Simulation summary

## alpha-TeVO4, ε_biax = +1.5% in the (100) plane
PET-OMat-S+D3(BJ) (machine-learned potential) results
strain energy Es: 3.041 meV atom⁻¹
average of the two in-plane principal stresses (tension taken as positive): 2.524 GPa

## PbSrSc4O8 (No. 162)
MACE-MPA-0 (machine-learned potential) results
formation energy: -3.03 eV per atom

## SnGeSTe (No. 6), -3% [010] uniaxial strain
HSE results
electron effective mass: 0.29 m0

## Mn2Pd3Al (No. 99), spin polarization neglected
GGA-PBEsol results
remark: doubtful
total energy relative to the ferromagnetically initialized calculation: 575.9 meV per Mn atom

## K2MnCl4Br2 (No. 139), +2.4% strain along [001], no Poisson relaxation
MACE-MPA-0 (machine-learned potential) results
strain energy Es: 0.877 meV atom⁻¹
uniaxial stress (tension positive): 0.403 GPa

## Pb5SSeTe3 (R3m)
r²SCAN results
mh* (harmonic average over directions): 0.667 m0

## UPdAs2 (P4/nmm)
GGA-PBEsol results
density of states N(E) averaged over approximately EF ± 0.4 eV: 1.455 states/eV per atom
largest atomic spin magnetic moment: 1.301 μ_B
experiment: ordered moment 1.69 μB (for U, 8.7 K, neutron diffraction)

## HfFe4Co (No. 216)
PET-OMat-S (machine-learned potential) results
polycrystalline P-wave velocity: 4.959 km s⁻¹
transverse wave speed cT in a polycrystalline solid: 2.584 km s⁻¹
Debye temperature (elastic): 368.1 K

## β-MgMoO4
HSE results
computed smallest direct gap: 5.402 eV
experiment: optical gap 4.97 eV (the energy at which the edge's Urbach tails converge, from 100 to 500 K, by optical absorption, on a single crystal)

## HfTiN2O (No. 107)
MS-B86bl results
mh* (harmonic average over directions): 0.541 m0

## Y12InSn3 (No. 123)
SevenNet-0 (machine-learned potential) results
average volume per atom: 28.8 Å³/atom

## C2H6Cl5SeTa (Cmc21)
r2SCAN+D3(BJ) results
mh* (harmonic average over directions): 4.209 m0

## WTi2S2Se4 (No. 156)
PET-OMat-S+D3(BJ) (machine-learned potential) results
average volume per atom: 20.3 Å³/atom

## TlGaSSe (No. 186), +3.6% strain along [11-20], no Poisson relaxation
rev-vdW-DF2 results
strain energy Es: 6.110 meV atom⁻¹
uniaxial stress (tension positive): 2.100 GPa

## CdMg2S2Se (No. 160)
GGA-PBEsol results
C13: 38.90 GPa
C33: 87.29 GPa
C44: 14.34 GPa
Poisson's ratio (Voigt–Reuss–Hill average): 0.364
polycrystalline P-wave velocity: 4.726 km s⁻¹
transverse wave speed cT in a polycrystalline solid: 2.188 km s⁻¹

## Ti4SnSiC2 (No. 187), -0.5% [11-20] uniaxial strain
vdW-DF-cx results
density of states N(E) averaged over approximately EF ± 0.2 eV: 0.407 states/eV per atom

## Ti3MoAl2 (P-3m1)
GGA-PBEsol results
average volume per atom: 15.6 Å³/atom

## Mg3Ga2O6 (No. 160)
HSE results
formation energy: -2.33 eV per atom

## Pd6NiAu (P4/mmm), spins ferromagnetic
WC results
remark: doubtful: it includes the strain energy of another functional's geometry
formation energy: 0.01 eV per atom

## In2GaSe2S (No. 156), applied [1-100]–[0001] shear of +2.4%
rev-vdW-DF2 results
electron effective mass: 0.07 m0

## Cs2AgBiBr6 (Fm-3m)
GGA-PBEsol results
average volume per atom: 35.0 Å³/atom

## Nb2Co3Al3 (No. 99), +1.5% [110] uniaxial strain
GGA-PBEsol results
average volume per atom: 13.6 Å³/atom

## TiNb2Al (No. 131)
HSE results
computed band-gap energy: 0.00 eV

## Rb2MnF6 (No. 186), ferromagnetic
GGA-PBEsol results
magnetization M: 0.33 Bohr magnetons per atom

## CsMnBr3 (No. 194), ε_biax = -2% in the (0001) plane
PBEsol+U results
remark: not the ground state
largest atomic spin magnetic moment: 4.634 μ_B
strain energy Es: 3.083 meV atom⁻¹
average of the two in-plane principal stresses (tension taken as positive): -0.816 GPa
experiment: unstrained CsMnBr3 (P63/mmc): ordered moment 3.3 μB (for Mn, neutron diffraction)

## Ti3Pt2NiGe3 (No. 156)
HSE results
computed smallest direct gap: 1.739 eV
mh* (harmonic average over directions): 0.696 m0

## Na2ThSb2 (No. 164), applied [1-100]–[11-20] shear of +1.5%
HSE results
average nearest-neighbor distance ⟨dNN⟩: 3.091 Å
shortest Na–neighbor distance in the first coordination shell: 3.061 Å
maximum first-shell bond length around sodium: 3.380 Å

## Al3B3N4Sb2 (P3m1)
r2SCAN+rVV10 results
average volume per atom: 12.4 Å³/atom

## AuCu3Sn4 (C2/m), -2.4% biaxial strain in the (100) plane, other dimensions held
r²SCAN results
density of states N(E) averaged over approximately EF ± 0.2 eV: 0.294 states/eV per atom
strain energy Es: 16.77 meV atom⁻¹
average of the two in-plane principal stresses (tension taken as positive): -5.771 GPa

## Mg2Pb5Se2Te5 (R3m)
PET-OMat-S (machine-learned potential) results
remark: without LO-TO splitting
highest optical phonon frequency at Γ: 254 cm⁻¹

## VSnSe3Te (No. 8), in the unit cell of VPtSe3Te
PBEsol+DMFT results
largest lasting magnetic moment of any d shell in the paramagnetic regime: 1.571 μ_B
max. instantaneous d moment: 2.274 μ_B
effective mass enhancement: 2.412

## Gd2O3 (No. 194)
MACE-MPA-0+D3(BJ) (machine-learned potential) results
C44: 46.49 GPa
Poisson's ratio (Voigt–Reuss–Hill average): 0.328
polycrystalline P-wave velocity: 4.973 km s⁻¹
transverse wave speed cT in a polycrystalline solid: 2.515 km s⁻¹
Debye temperature (elastic): 333.8 K
experiment: Gd2O3 (C2/m): Debye temperature 362 K (polycrystal, from elastic constants, sonic resonance); Gd2O3 (cubic, Ia-3): Poisson's ratio 0.276 (293 K)